Q: What does PBE+U give for K2NiFeF7 (Imma, no. 74)?
A: The lattice constant a is 7.608 Å, the lattice constant b is 10.68 Å and the lattice constant c is 8.049 Å.

Task: estimate the DFT-PBE result for HgSiNP (P3m1, no. 156) (+1.5% uniaxial strain along [11-20]).
Answer: lattice constant a 3.639 Å, lattice constant c 6.179 Å, density 6.352 g/cm³, mean distance to the nearest neighbour 2.003 Å, shortest distance from N to its first shell of neighbours 1.678 Å and longest distance from N to its first shell of neighbours 1.678 Å

Q: What does DFT-PBE give for BaSrHf2O6 (P4/mmm, no. 123)?
A: The lattice constant a is 4.166 Å, the lattice constant c is 8.331 Å, the density is 7.787 g/cm³, the mean distance to the nearest neighbour is 2.247 Å, the shortest distance from Ba to its first shell of neighbours is 2.946 Å and the longest distance from Ba to its first shell of neighbours is 2.981 Å.

Task: estimate the DFT-PBEsol result for Si3C2Ge (P3m1, no. 156).
Answer: lattice constant a 3.209 Å, lattice constant c 8.681 Å, density 3.881 g/cm³ and mean distance to the nearest neighbour 1.970 Å

Task: estimate the PBE+U result for ErEu2Rh (Pnma, no. 62).
Answer: lattice constant a 7.561 Å, lattice constant b 9.922 Å and lattice constant c 6.702 Å

Q: What does DFT (r2SCAN) give for Mo2O3Se3 (Cmm2, no. 35) (at 4 GPa)?
A: The lattice constant a is 7.304 Å, the lattice constant b is 9.119 Å, the lattice constant c is 5.111 Å, the density is 4.652 g/cm³, the mean distance to the nearest neighbour is 2.023 Å and the mean distance from the Mo site to its first shell of neighbours is 1.827 Å.

Task: estimate the DFT-PBE result for Pb2HfTiO6 (Pmm2).
Answer: lattice constant a 4.054 Å, lattice constant b 8.012 Å, lattice constant c 4.287 Å, density 8.786 g/cm³, mean distance to the nearest neighbour 2.054 Å and shortest distance from Pb to its first shell of neighbours 2.504 Å

Q: What does rev-vdW-DF2 give for PbSiCSn (P3m1, no. 156) (at 2 GPa)?
A: The lattice constant a is 3.259 Å, the lattice constant c is 25.74 Å, the density is 7.702 g/cm³, the mean distance to the nearest neighbour is 2.428 Å, the shortest distance from C to its first shell of neighbours is 1.934 Å and the longest distance from C to its first shell of neighbours is 2.199 Å.

Q: What does DFT (r2SCAN) give for La2MgIn9 (P-3m1)?
A: The lattice constant a is 6.637 Å, the lattice constant c is 8.292 Å, the density is 7.010 g/cm³, the mean distance to the nearest neighbour is 3.272 Å, the shortest distance from La to its first shell of neighbours is 3.324 Å and the longest distance from La to its first shell of neighbours is 3.420 Å.

Q: What does PBE+D3(BJ) give for MoVS2Te2 (P3m1, no. 156)?
A: The lattice constant a is 3.328 Å, the lattice constant c is 12.75 Å, the density is 6.329 g/cm³ and the mean distance to the nearest neighbour is 2.485 Å.

Task: estimate the DFT-PBE result for PX-phase PbTiO3.
Answer: lattice constant a 12.68 Å, lattice constant c 3.798 Å, density 6.592 g/cm³, mean distance to the nearest neighbour 1.931 Å, shortest distance from Pb to its first shell of neighbours 2.259 Å and longest distance from Pb to its first shell of neighbours 2.608 Å
As measured, it has a = 12.385, c = 3.82 Å (293 K, synchrotron powder diffraction). As measured, PbTiO3 (macedonite, tetragonal perovskite, P4mm) has a density of 7.82 g/cm³.

Q: What does DFT-PBE give for MnFe2Ge (R-3m, no. 166) (-3% biaxial strain in the (0001) plane) (remark: doubtful)?
A: The lattice constant a is 3.906 Å, the lattice constant c is 10.08 Å, the density is 8.946 g/cm³, the mean distance to the nearest neighbour is 2.401 Å, the shortest distance from Fe to its first shell of neighbours is 2.396 Å and the longest distance from Fe to its first shell of neighbours is 2.851 Å.